Simulation summary

DFT-PBEsol predicts that chalcopyrite AgInS2 has a volume of 23.8 Å³/atom. When it is measured, the volume is 24.16 Å³/atom (diffraction). PET-OMat-S (machine-learned potential) gives LaIrAs2 [R-3m] a volume of 20.8 Å³/atom.